First-principles data

Cu (copper) (Fm-3m), (111) face, film thickness 6.3 Å by rSCAN (remark: doubtful) => near-Fermi-level density of states (DOS, window half-width ≈ 0.2 eV) 0.337 states/eV per atom
AlInSb2 (P4/mmm) by PET-OMat-S (machine-learned potential) => average volume per atom 26.5 Å^3/atom
ZnO (zinc oxide) (Imm2), neutral V_Zn center, 32-atom supercell at -4.5% (110) epitaxial strain by PBEsol => average outward movement of the atoms coordinating the defect site 0.082 Å, largest host-atom relaxation distance 0.137 Å
Ag3CsS2 (C2/m) by PBEsol => average volume per atom 23.1 Å^3/atom; vs experimental value: volume 24.09 Å³/atom (diffraction)
NiPdGeSi (Pmn2_1) by SevenNet-0 (machine-learned potential) (remark: doubtful: it relaxed to a cell whose proportions differ from the given one's by over 8%) => incompressibility 140 GPa
Si2CGe (P-4m2), (100) surface, 12.2 Å film by PBEsol => E_vac − E_F 4.38 eV
SnGeSeTe (Pm), isolated sheet, 2-layer-thick film by r²SCAN+rVV10 (remark: doubtful) => E_vac − E_VBM 5.05 eV
NiNbO4 (P2/c), (001) surface, 5.0 Å film by optB88-vdW => maximum atom-resolved spin moment 0.709 Bohr magnetons
AgScP2S6 (P-31c), Ca_Sc center, 1 in every 4 substituted by PBE+D3(BJ) => energy of substitution 1.09 eV
InAlHgS2Se2 (C2), neutral V_In center, 35-atom supercell by PBE => total spin moment per cell 1 Bohr magnetons, maximum atom-resolved spin moment 0.259 Bohr magnetons
ZrGe (Pnma), (010) surface, 7.9 Å film by PBE => mean nearest-neighbour distance 2.656 Å, extent of the slab's atomic coordinates along the surface normal 6.124 Å, shortest interatomic contact 2.585 Å
zinc-blende SiGe(110) slab, hydrogen-terminated film, 9.8 Å thick by PBE => γ (relative to bulk and molecular H2) 0.236 J m⁻²